When In2Ti2Al3Sb7 in R3m is calculated with DFT-HSE06, the net magnetic moment μ is 0.14 μB/atom. When SrLaO4 in C2/m (ordered C2/m structure with 64% unlike-atom pairs) is calculated with DFT-r2SCAN, the atomic volume is 16.1 A^3/atom. When Cd4SeSPo2 in C2 is calculated with DFT-HSE06, the computed VBM–CBM gap is 0.67 eV. We ran r²SCAN+rVV10 on CdTaNi2 in P4/mmm and found that its near-Fermi-level density of states (DOS, window half-width ≈ 0.2 eV) is 0.443 states/eV per atom and its mean Fermi velocity ⟨v_F⟩ is 4.529 10⁵ m/s. We ran DFT-PBEsol on CuIn2AsSe2 in I-4m2 and found that its incompressibility is 60 GPa. When scheelite lutetium orthovanadate (+0.75% [001]/[100] shear strain) is calculated with DFT-r2SCAN, the conduction-band effective mass is 2.25 mₑ. We ran r²SCAN+D3(BJ) on CO2 (carbon dioxide) in P4_2/mnm and found that its photon energy at which the absorption coefficient reaches 10 μm⁻¹ is 8.475 eV, its reflectance (589 nm) is 4.696 %, its n(589 nm) is 1.553, its optical extinction coefficient at a wavelength of 589 nm is 0.000, its n(193 nm) is 1.779 and its optical extinction coefficient at a wavelength of 193 nm is 0.000. When CO2 (solid, Pa-3) is measured, the refractive index is 1.41 (at 589 nm). When CoFCl in P2_1/m (↑↑ spin arrangement) is calculated with DFT-HSE06, the largest on-site spin moment is 2.706 μB. We ran DFT-PBEsol on Nd2MnIr2 in C2/m and found that its atomic volume is 19.9 A^3/atom. We ran PET-MAD-S 1.6+D3(BJ) (machine-learned potential) on CsLaZnF6 in P312 (remark: without LO-TO splitting) and found that its maximum zone-center phonon frequency (no LO-TO splitting) is 422 cm⁻¹. We ran SG4 on V3Cr4 in R-3 (+1% uniaxial strain parallel to [0001]) and found that its near-Fermi-level density of states (DOS, window half-width ≈ 0.4 eV) is 0.893 states/eV per atom. When PbCd4Se5 in Imm2 (-3% uniaxial strain parallel to [001]) is calculated with PET-MAD-S 1.6+D3(BJ) (machine-learned potential), the energy relative to the unstrained structure is 0.884 meV atom⁻¹ and the longitudinal stress in uniaxial tension (+) or compression (−) is -0.286 GPa. When Ru6Co6CuNi3 in Fmm2 is calculated with r²SCAN+rVV10, the atomic volume is 11.9 A^3/atom. We ran DFT-r2SCAN on Co2PtCu4 in Imm2 (same cell size and shape as Co2PtNi4) and found that its near-Fermi-level density of states (DOS, window half-width ≈ 0.2 eV) is 0.589 states/eV per atom, its near-E_F spin polarization is -51.76 % and its largest on-site spin moment is 1.966 μB. We ran r²SCAN+rVV10 on C14 TiCr2 in P6_3/mmc and found that its atomic volume is 13.2 A^3/atom. Measurements on it find a volume of 14.05 Å³/atom (diffraction). When Mn2Ni3Ge in P6_3/mmc is calculated with HSE12s, the near-Fermi-level density of states (DOS, window half-width ≈ 0.4 eV) is 0.343 states/eV per atom, the near-E_F spin polarization is -48.94 % and the largest on-site spin moment is 4.551 μB. We ran rev-vdW-DF2 on Bi4SeSTe4 in C2/m (ordered C2/m structure with 100% unlike-atom pairs) and found that its atomic volume is 32.4 A^3/atom. When Hf3TiFe8 in R3m ((10-10) biaxial strain, ε = +0.75%) is calculated with DFT-r2SCAN (remark: doubtful), the computed VBM–CBM gap is 0.00 eV. We ran N12 on Li2GaMnSe4 in P2/m (no spin) (remark: doubtful: it includes the strain energy of another functional's geometry) and found that its ΔE vs. FM start is 614.2 meV per Mn atom. When RbPbCl3 in R-3 is calculated with DFT-HSE06, the computed VBM–CBM gap is 4.65 eV. We ran LAK on Ru2NiAl2 in I4mm (remark: doubtful: it includes the strain energy of another functional's geometry) and found that its ΔE_f is -0.46 eV/atom. When Pd5Ag4 in C2/m is calculated with PET-OMAD-S (machine-learned potential), the ΔE_f is -0.02 eV/atom. When Ba4RhP in C2/m ((001) biaxial strain, ε = +1.6%) is calculated with DFT-r2SCAN, the near-Fermi-level density of states (DOS, window half-width ≈ 0.2 eV) is 0.603 states/eV per atom, the energy relative to the unstrained structure is 1.140 meV atom⁻¹ and the average in-plane stress (tensile positive) is 0.304 GPa. We ran GAM on PdAlCl6 in P-1 (on the lattice of PdGaCl6) (remark: doubtful: the average over energy may be far from the value at the Fermi level itself, and can even change the other way) and found that its near-Fermi-level density of states (DOS, window half-width ≈ 0.2 eV) is 0.655 states/eV per atom. We ran HSEsol on TiNiGe half-Heusler (+2.4% uniaxial strain parallel to [111]) and found that its atomic volume is 14.5 A^3/atom. We ran HSE06+BSE on NaClF6 in R-3 and found that its 50th-percentile optical transition energy is 8.892 eV. We ran GW (G₀W₀@PBE) on GaAl2P3 in P3m1 (+1.6% uniaxial strain along [0001], other dimensions held) and found that its computed minimum direct band gap is 2.872 eV. We ran DFT-PBEsol on Zr2RhCo in R-3m and found that its ΔE_f is -0.51 eV/atom. We ran PBEsol+DMFT on HfPdSb in P-62m ((0001) biaxial strain, ε = -0.5%) and found that its long-time d-shell moment in the paramagnet (maximum over sites) is 0.008 μB, its maximum short-time (τ = 0) d-shell moment is 0.705 μB and its quasiparticle mass enhancement is 1.005. We ran DFT-r2SCAN on ScIr2Cd in Fm-3m and found that its atomic volume is 16.6 A^3/atom. We ran DFT-PBEsol on cubic calcium ruthenium trioxide in Pm-3m and found that its near-Fermi-level density of states (DOS, window half-width ≈ 0.2 eV) is 0.612 states/eV per atom, its near-E_F spin polarization is 13.69 % and its largest on-site spin moment is 0.771 μB. When ZrV2C in Cmcm (under biaxial strain of +2.4% in the (010) plane, other dimensions fixed) is calculated with DFT-PBEsol, the near-Fermi-level density of states (DOS, window half-width ≈ 0.2 eV) is 0.776 states/eV per atom, the energy relative to the unstrained structure is 21.89 meV atom⁻¹ and the average in-plane stress (tensile positive) is 11.21 GPa.